Computed values

PBE predicts that Ga5AlP3Sb3 (R3) has a DOS within ~0.4 eV of EF of 0.065 states/eV per atom. PBE predicts that Pb2SSe (R-3m) (remark: doubtful: it includes the strain energy of another functional's geometry) has a formation energy of -0.55 eV atom⁻¹. PET-MAD-S 1.6 (machine-learned potential) predicts that Al3BN4 (#6) has a formation energy of -1.36 eV atom⁻¹. RPBE gives Na6MnTe4 (#186) (spin-paired calculation) (remark: doubtful: it includes the strain energy of another functional's geometry) an energy referenced to the solution from a ferromagnetic initial guess of 3377 meV per Mn atom. r2SCAN predicts that HfTiO4 (#65) has a calculated electronic band gap of 2.57 eV. When HfTiO4 (orthorhombic, Pbcn) is measured, the optical gap is 3.42 eV (film, as deposited, indirect allowed transition, XPS Hf:Ti 0.48:0.52, optical absorption). SevenNet-0 (machine-learned potential) predicts that Ca2CdZnO4 (P4/mmm) has an elastic stiffness c44 of 60.68 GPa. revPBE predicts that dhcp Al (#194) ((0001)-plane biaxial strain: +1%) has a DOS within ~0.2 eV of EF of 0.412 states/eV per atom, a mean Fermi velocity ⟨vF⟩ of 12.95 10⁵ m/s, a strain energy of 1.602 meV/atom and an average in-plane stress (σxx + σyy)/2 (tensile > 0) of 1.687 GPa. PBEsol predicts that BaFe2HfO6 (R3) (remark: doubtful) has a calculated electronic band gap of 0.82 eV. r2SCAN gives TaP (#109) a volume of 15.8 Å³/atom. PBE gives a free-standing 2D crystal of Ge2SSe (biaxial strain ε∥ = -1%) a strain energy of 1.337 meV/atom and a mean in-plane 2D stress (positive = tensile) of -0.532 N/m. SCAN gives K4ZnP2 (#166) (shear strain of +4.5% between the [0001] and [1-100] directions) (remark: doubtful) a hole effective mass (harmonic mean over directions) of 2.695 mₑ. SevenNet-l3i5 (machine-learned potential) gives AgAsSe2 (P3m1) a volume of 28.0 Å³/atom. In experiments on AgAsSe2 (R-3m), the volume is 22.54 Å³/atom (diffraction).